Computed values

## Ge2SbPO (space group #8), -2.25% biaxial strain in the (100) plane
PET-OMat-S (machine-learned potential) results
V/N: 23.0 A^3/atom

## TiTaW2Mo4 (space group P4/mmm), +0.75% biaxial strain in the (001) plane
PET-OMAD-S (machine-learned potential) results
V/N: 15.7 A^3/atom

## Sc2ZnSe4 (space group Fd-3m)
PET-OMat-S (machine-learned potential) results
V/N: 24.3 A^3/atom

## Ta3WVC5 (space group Imm2)
DFT (PBEsol) results
V/N: 10.4 A^3/atom

## CaCuAlSb2 (space group P3m1), +0.75% biaxial strain in the (0001) plane
DFT (PBEsol) results
V/N: 25.5 A^3/atom

## CuAuO2 (space group #166), at 2 GPa
PET-OMat-S (machine-learned potential) results
V/N: 12.0 A^3/atom

## ScGaAlN3 (space group I4mm)
DFT-LDA results
V/N: 9.5 A^3/atom

## Au4InBi (space group R3), -3% biaxial strain in the (0001) plane
PET-OMat-S+D3(BJ) (machine-learned potential) results
V/N: 19.9 A^3/atom

## K2CdSe2O6 (space group #166), +0.5% biaxial strain in the (0001) plane
DFT (PBE) results
V/N: 17.2 A^3/atom
measured: unstrained K2CdSe2O6 (R-3m): volume 16.14 Å³/atom (298 K, diffraction)

## La2NiLiSb4 (space group #115), -2% biaxial strain in the (100) plane
MACE-MPA-0 (machine-learned potential) results
V/N: 24.8 A^3/atom

## Si2GeSn (space group #115), -1% biaxial strain in the (110) plane
DFT-LDA results
V/N: 23.3 A^3/atom

## Ge3Si5 (space group #8), +1% uniaxial strain along [100]
Tersoff (force field) results
V/N: 21.1 A^3/atom